Calculations on GaSeCl (Pnnm) with r²SCAN+D4 yield a smallest energy separation to the next band among states near the valence band maximum of 0.00 eV, a smallest principal effective mass of holes of 1.70 m_e, a largest principal effective mass of holes of 3.46 m_e, an energy separation between the highest and second-highest valence bands at the VBM k-point of 0.00 eV and a mean in-plane effective mass of holes m_h* of 3.19 m_e.

With r²SCAN+D4, we obtain for thorium nitride iodide (P4/nmm) a smallest energy separation to the next band among states near the valence band maximum of 0.00 eV, a smallest principal effective mass of holes of 0.89 m_e, a largest principal effective mass of holes of 9.18 m_e, an energy separation between the highest and second-highest valence bands at the VBM k-point of 0.73 eV and an average in-plane electron effective mass of 0.58 m_e.

With r²SCAN+D4, we obtain for La2GeI2 (R-3m) a smallest energy separation to the next band among states near the valence band maximum of 0.00 eV, a smallest principal effective mass of holes of 0.89 m_e, a largest principal effective mass of holes of 24.24 m_e, an energy separation between the highest and second-highest valence bands at the VBM k-point of 0.00 eV and an average in-plane electron effective mass of 0.34 m_e.

Calculations on Cu3Ga3Se4Br4 (I222) with r²SCAN+D4 yield a smallest energy separation to the next band among states near the valence band maximum of 0.01 eV, a smallest principal effective mass of holes of 1.17 m_e, a largest principal effective mass of holes of 11.58 m_e, an energy separation between the highest and second-highest valence bands at the VBM k-point of 0.09 eV, a ratio of largest to smallest in-plane hole effective mass of 1.0 and a smallest effective mass of holes parallel to the layers of 1.17 m_e.

With r²SCAN+D4, we obtain for stibioclaudetite (SbAsO3) (P21/c) a smallest energy separation to the next band among states near the valence band maximum of 0.00 eV, a smallest principal effective mass of holes of 2.12 m_e, a largest principal effective mass of holes of 7.91 m_e, an energy separation between the highest and second-highest valence bands at the VBM k-point of 0.24 eV, a mean in-plane effective mass of holes m_h* of 4.83 m_e and a splitting between the spin-up and spin-down conduction band minima of 0.00 eV.

With r²SCAN+D4, we obtain for LiPH2Se2 (C2/m) a smallest energy separation to the next band among states near the valence band maximum of 0.35 eV, a smallest principal effective mass of holes of 0.45 m_e, a largest principal effective mass of holes of 9.87 m_e, an energy separation between the highest and second-highest valence bands at the VBM k-point of 0.55 eV, a ratio of largest to smallest in-plane hole effective mass of 11.2 and a smallest effective mass of holes parallel to the layers of 0.45 m_e.

When WS2 (single-layer 2H, P63/mmc) is measured, the hole mass is 0.45 m_e (monolayer, doped, 85 K, ARPES). Calculations on 2H-tungsten(IV) sulfide with r²SCAN+D4 yield a smallest energy separation to the next band among states near the valence band maximum of 0.62 eV, a smallest principal effective mass of holes of 0.65 m_e, a largest principal effective mass of holes of 0.75 m_e, an energy separation between the highest and second-highest valence bands at the VBM k-point of 1.12 eV and a mean in-plane effective mass of holes m_h* of 0.65 m_e.

Calculations on RbVBr3 (P63/mmc) with r²SCAN+U+rVV10 yield a smallest energy separation to the next band among states near the valence band maximum of 0.00 eV, a smallest principal effective mass of holes of 4.88 m_e, a largest principal effective mass of holes of 7.86 m_e and an energy separation between the highest and second-highest valence bands at the VBM k-point of 0.13 eV.

With r²SCAN+D4, we obtain for half-Heusler ZrRhBi a smallest energy separation to the next band among states near the valence band maximum of 0.00 eV, a smallest principal effective mass of holes of 0.53 m_e, a largest principal effective mass of holes of 0.53 m_e and an energy separation between the highest and second-highest valence bands at the VBM k-point of 0.00 eV.

With r²SCAN+D4, we obtain for silver monoiodide (P6_3/mmc) a smallest energy separation to the next band among states near the valence band maximum of 0.00 eV, a smallest principal effective mass of holes of 0.71 m_e, a largest principal effective mass of holes of 9.11 m_e and an energy separation between the highest and second-highest valence bands at the VBM k-point of 0.11 eV.

With r²SCAN+D4, we obtain for HfNI (R-3m) a smallest energy separation to the next band among states near the valence band maximum of 0.00 eV, a smallest principal effective mass of holes of 0.51 m_e, a largest principal effective mass of holes of 4.16 m_e, an energy separation between the highest and second-highest valence bands at the VBM k-point of 0.00 eV and an average in-plane electron effective mass of 0.64 m_e.

With r²SCAN+D4, we obtain for SbOI (P4/nmm) a smallest energy separation to the next band among states near the valence band maximum of 0.00 eV, a smallest principal effective mass of holes of 0.57 m_e, a largest principal effective mass of holes of 6.95 m_e, an energy separation between the highest and second-highest valence bands at the VBM k-point of 0.29 eV and a mean in-plane effective mass of holes m_h* of 0.57 m_e.